{"compound": "GaO6Sr2Ta", "space_group": "I4/m", "system": "-3% uniaxial strain along [001]", "method": "PBEsol", "lattice constant a [Å]": 5.608, "c lattice constant [Å]": 7.697, "volumetric mass density [g cm⁻³]": 7.160, "mean nearest-neighbour distance [Å]": 2.081, "minimum distance from O to its nearest neighbors [Å]": 1.900, "longest O–neighbour distance in the first coordination sphere [Å]": 2.005, "lab value": "unstrained GaO6Sr2Ta (I4/m): a = 5.577 Å (X-ray powder diffraction)"}
{"compound": "D022 Ni3V", "space_group": "I4/mmm", "system": "at 4.5 GPa", "method": "LDA", "V/N [Å³ per atom]": 10.3, "lab value": "Ni3V (I4/mmm) at ambient pressure: volume 11.14 Å³/atom (diffraction)"}
{"compound": "O3SeSr", "space_group": "P21/m", "method": "PBEsol", "lattice constant a [Å]": 4.414, "lattice parameter b [Å]": 5.474, "c lattice constant [Å]": 6.522, "volumetric mass density [g cm⁻³]": 4.737, "mean nearest-neighbour distance [Å]": 1.889, "lattice angle β of the conventional cell [°]": 107.3, "lab value": "a = 6.57, b = 5.475, c = 4.455 Å (295 K, combined X-ray and neutron powder diffraction, on the paper's own axes)"}
{"compound": "Co8CuMoNb2", "space_group": "P-4m2", "method": "PBE", "remark": "doubtful", "magnetic moment [Bohr magnetons per atom]": 0.78}
{"compound": "Ni6Tl4B", "space_group": "P63/mmc", "method": "PBE", "V/N [Å³ per atom]": 15.7}
{"compound": "Cd2SiO4", "space_group": "I4/mmm", "method": "PBE", "low-frequency dielectric constant": 28.1}
{"compound": "GaAlPSb", "space_group": "R3m", "method": "PBE", "minimum optical phonon frequency ω_min at the Γ point (imaginary modes negative) [1/cm]": 70.27}
{"compound": "Mn2S3", "space_group": "R-3c", "method": "PET-OMat-S (machine-learned potential)", "V/N [Å³ per atom]": 15.3}
{"compound": "Ru3Co2Al5", "space_group": "P2/m", "system": "+0.5% uniaxial strain along [100]", "method": "PBE", "longest Al–neighbour distance in the first coordination sphere [Å]": 3.035, "⟨ε⊥⟩ [%]": -0.139}
{"compound": "LaMg2O6Ta", "space_group": "R-3", "system": "+2% biaxial strain in the (0001) plane, other dimensions held", "method": "HSE06@PBE", "computed direct band gap [eV]": 5.888}
{"compound": "K2PtC2", "space_group": "P-3m1", "method": "PBE", "remark": "doubtful", "average electronic part of the relative permittivity": 8.476, "orientationally averaged refractive index in the long-wavelength limit": 2.911}
{"compound": "Li2NbO6Ta", "space_group": "R3", "system": "+1.6% uniaxial strain along [11-20], other dimensions held", "method": "PBEsol", "mean nearest-neighbour distance [Å]": 1.936, "minimum distance from Li to its nearest neighbors [Å]": 2.056, "longest Li–neighbour distance in the first coordination sphere [Å]": 2.310}